ordered Hf0.5Zr0.5SiO4 (space group I-4), nitrogen substitutional on oxygen (N_O) (site 1 of 2), substitution level 1/16
functional: SevenNet-0 (machine-learned potential)
substitution energy: 5.00 eV

(11-20)-oriented ordered Cd0.5Hg0.5S0.5Se0.5 surface (space group R3m), d_slab = 6.5 Å
functional: PBE+D3
electron affinity: 4.40 eV

PdNb2O3S3 (space group Cm), neutral oxygen interstitial (O_i), simulation box of 27 atoms
functional: TPSS
density of states within about 0.4 eV of the Fermi level: 0.120 states/eV per atom

(11-20)-oriented Li2ZnSi3 surface (space group P3m1), d_slab = 4.1 Å
functional: PBE
electron affinity: 3.64 eV

HfTiS2Se2 (space group Cm)
functional: r2SCAN+rVV10
formation energy: -1.56 eV/atom

AgFeO2 (space group R-3m), Mn substituting for Fe, 25% Mn
functional: PBEsol
density of states within about 0.4 eV of the Fermi level: 0.545 states/eV per atom
spin polarisation near the Fermi level: -75.79 %
net spin moment of the cell: 5.319 μB
largest spin moment on one atom: 2.432 μB

TiSnS4 (space group P2/m), free-standing 2D crystal, layer number N = 1
functional: LDA
density of states within about 0.2 eV of the Fermi level: 0.158 states/eV per atom

Sn, (100) thin film, roughly 9 Å in thickness, outermost Sn sites occupied by Al
functional: PBEsol
mean distance to the nearest neighbour: 2.906 Å
height between the outermost atoms: 4.902 Å
distance from a replaced site to the nearest atom of the rest of the film: 2.911 Å

(11-20)-oriented FePd surface (space group R-3m), d_slab = 6.8 Å
functional: LDA
work function: 4.47 eV

ordered Ba0.5Ca0.5Ga2P2 (space group P-3m1)
functional: r²SCAN
density of states within about 0.2 eV of the Fermi level: 0.026 states/eV per atom

3R-MoSSe (space group R3m), sheet, 2 layers
functional: HSE06@PBE
calculated smallest direct gap: 1.761 eV

Li4GeO4 (space group Cmcm)
functional: LDA
formation energy: -2.27 eV/atom

ZnSiAsBi (space group R3m)
functional: vdW-DF-C09
density of states within about 0.2 eV of the Fermi level: 0.038 states/eV per atom

Mg3ZnSi4N8 (space group P1)
functional: B3LYP
calculated band gap: 5.73 eV

In3NAs2 (space group P3m1)
functional: PET-OMat-S (machine-learned potential)
volume: 24.8 Å³/atom

Mg4ZnO5 (space group Immm), (001) surface, 14.9 Å film
functional: RPBE
electron affinity: 2.10 eV

NaInTe2 (space group I4/mcm)
functional: r²SCAN
remark: doubtful: it includes the strain energy of another functional's geometry
formation energy: -0.74 eV/atom

WTiTe4 (space group P-6m2), Br substituting for Te (next to 3 W), 1 in 16
functional: rev-vdW-DF2
density of states within about 0.4 eV of the Fermi level: 0.448 states/eV per atom

(10-10)-oriented NiAs-type CrTe surface (space group P6_3/mmc), d_slab = 10.7 Å
functional: PBE
density of states within about 0.2 eV of the Fermi level: 0.442 states/eV per atom
spin polarisation near the Fermi level: 66.00 %
largest spin moment on one atom: 3.731 μB

ZrPtS2Se2 (space group P3m1)
functional: r2SCAN+rVV10
density of states within about 0.4 eV of the Fermi level: 0.077 states/eV per atom

Al4GeO8 (space group C2/m)
functional: rigid-ion Morse (force field)
volume: 9.6 Å³/atom

(100)-oriented BaBiO2Cl surface (space group Cmcm), d_slab = 5.8 Å
functional: LDA
mean distance to the nearest neighbour: 2.390 Å
distance between the film's outermost nuclei: 9.590 Å
shortest distance between two atoms: 2.052 Å

tausonite (SrTiO3), neutral hydrogen in an interstitial position (H_i), simulation box of 40 atoms
functional: PBE
largest shift of a host atom: 0.180 Å

MgB2TiO6 (space group R-3), neutral titanium-on-magnesium antisite (Ti_Mg), 40-atom supercell, referenced to the pure elements
functional: PBEsol
formation energy: 0.93 eV

ordered Hf0.5ZrTi0.5N (space group Amm2)
functional: PW91
density of states within about 0.4 eV of the Fermi level: 0.528 states/eV per atom

Nb4C4N (space group Cm)
functional: LDA
remark: doubtful: it includes the strain energy of another functional's geometry
formation energy: -0.32 eV/atom

CaGa2C2 (space group P2/m)
functional: PET-OMat-S (machine-learned potential)
shear modulus (Hill average): 58.38 GPa
Young's modulus (Hill average): 144.9 GPa
Poisson's ratio (Hill average): 0.241
longitudinal speed of sound in a polycrystal: 6.143 km/s
transverse speed of sound in a polycrystal: 3.589 km/s
elastic Debye temperature: 481.4 K

ε-GaTe (space group P-6m2)
functional: HSE06@PBE
calculated smallest direct gap: 1.029 eV
lab value: GaTe (P63/mmc): smallest direct gap 1.45 eV (film, optical transmission)

Zr2CN (space group Pmmm), boron substitutional on nitrogen (B_N), +3% (100) biaxial strain ({110} of the parent cubic lattice), 1 out of 8 replaced
functional: PBE
density of states within about 0.4 eV of the Fermi level: 0.230 states/eV per atom

(100)-oriented TiMo surface (space group Cmmm), d_slab = 14.3 Å
functional: LDA
surface energy: 3.01 J/m2

GeBi2Se2Te2 (space group R3m)
functional: rev-vdW-DF2
lattice constant a: 4.235 Å
lattice constant c: 40.36 Å

SnC (space group P3m1), nitrogen substitutional on carbon (N_C) (site 1 of 3), 16.7% N-doped
functional: LDA
density of states within about 0.4 eV of the Fermi level: 0.210 states/eV per atom